## ScPt$_6$Cu (space group P4/mmm)
r2SCAN meta-GGA results
density: 17.58 g/cm3
average nearest-neighbour interatomic distance: 2.747 angstrom
cell parameter a: 3.921 angstrom
lattice parameter c: 7.858 angstrom
⟨d⟩ from the Cu site to its 12 NNs: 2.750 angstrom

## Cs$_2$TlVSe$_4$ (space group I$\bar{4}$2m), at 0.5 GPa
mBEEF results
average volume per atom: 36.7 Å³/atom

## Zr$_2$NbTiSi$_4$ (space group Pm)
MS-B86bl results
enthalpy of formation: -0.76 eV atom⁻¹

## 2H-TaS$_2$ (space group P6$_3$/mmc), +1.5% strain applied along the [1$\bar{1}$00] axis
r2SCAN+D3(BJ) results
remark: without LO-TO splitting
highest phonon wavenumber at q = 0 (without LO–TO splitting): 406 cm⁻¹
experiment: unstrained TaS2 (2H, P63/mmc): highest zone-centre phonon = 400 cm⁻¹ (Raman spectroscopy)

## Li2GaScO4 (space group P2/m)
HSE06 hybrid DFT results
calculated electronic band gap: 5.69 eV

## CaMgSe$_2$ (space group P4/mmm)
PBEsol on HSE06 bands+SOC results
isotropic average of the electron mobility at T = 300 K: 87.23 cm2/V·s
μ$_e$ in the basal plane at 300 K: 81.83 cm2/V·s
mobility of electrons parallel to the c axis at T = 300 K: 98.03 cm2/V·s

## Sr2ScBiO6 (space group R-3)
HSE06 hybrid DFT results
remark: without LO-TO splitting
highest phonon wavenumber at q = 0 (without LO–TO splitting): 732 cm⁻¹

## HfGeO$_4$ (space group I4$_1$/amd)
HSE06+BSE results
refractive index at 589 nm including excitonic effects: 2.014

## BeZn$_7$S$_5$Se$_3$ (space group P3m1)
r2SCAN meta-GGA results
average volume per atom: 20.0 Å³/atom

## Sc$_2$SnS$_4$ (space group C2/m)
DFT (PBEsol) results
Debye temperature from elastic constants: 333.0 K

## Ti$_2$Pb (space group Cmcm)
r2SCAN meta-GGA results
cell parameter a: 3.638 angstrom
lattice constant b: 13.91 angstrom
lattice parameter c: 4.520 angstrom
density: 8.800 g/cm3
average nearest-neighbour interatomic distance: 2.890 angstrom

## B2 NiMn (space group Pm$\bar{3}$m)
PET-OMat-S (machine-learned potential) results
remark: without LO-TO splitting
highest phonon wavenumber at q = 0 (without LO–TO splitting): 243 cm⁻¹

## Mg$_2$Sc$_6$O (space group Fm$\bar{3}$m)
mBEEF results
N(E) within ~0.2 eV of E$_F$: 0.944 states/eV per atom

## Li$_2$ZrO$_3$ (space group Cmmm)
HSE06 hybrid DFT results
calculated electronic band gap: 5.15 eV
experiment: Li2ZrO3 (C2/c): smallest direct gap = 5.5 eV (powder, UV-vis diffuse reflectance)

## BaAl$_2$GaSi (space group I4mm)
HSE06 hybrid DFT results
average volume per atom: 21.8 Å³/atom

## beta-Al$_2$TiO$_5$ (space group Cmcm), biaxially strained by +0.75% in the (100) plane
DFT (PBEsol) results
calculated minimum vertical band gap: 3.320 eV

## Cr3Si-type Nb$_3$Rh
PET-OMAD-S (machine-learned potential) results
remark: without LO-TO splitting
highest phonon wavenumber at q = 0 (without LO–TO splitting): 262 cm⁻¹

## Cu$_2$ZnSnSeTe$_3$ (space group Cm), biaxially strained by +3% in the (001) plane, cell otherwise fixed
r2SCAN-L results
N(E) within ~0.2 eV of E$_F$: 0.092 states/eV per atom

## Hf3Sn2S5Se5 (space group P3m1)
SOGGA results
remark: doubtful: the gap is so narrow that the bands may be inverted
hole effective mass (harmonic mean over directions): 0.251 m_0

## Na$_2$LaBiTe$_4$ (space group P2/m)
HSE06 hybrid DFT results
remark: doubtful: it includes the strain energy of another functional's geometry
enthalpy of formation: -1.11 eV atom⁻¹

## La2Ir2Zn (space group Immm)
BEEF-vdW results
calculated electronic band gap: 0.00 eV

## BiCuSeO (space group P4/nmm), biaxially strained by +0.75% in the (001) plane
PET-OMAD-S (machine-learned potential) results
average volume per atom: 17.0 Å³/atom

## ScIrRh$_6$ (space group Fm$\bar{3}$m)
r2SCAN meta-GGA results
room-temperature resistivity: 8.7 micro-ohm cm

## KTlSeS (space group Ima2)
PET-OMAD-S (machine-learned potential) results
enthalpy of formation: -0.63 eV atom⁻¹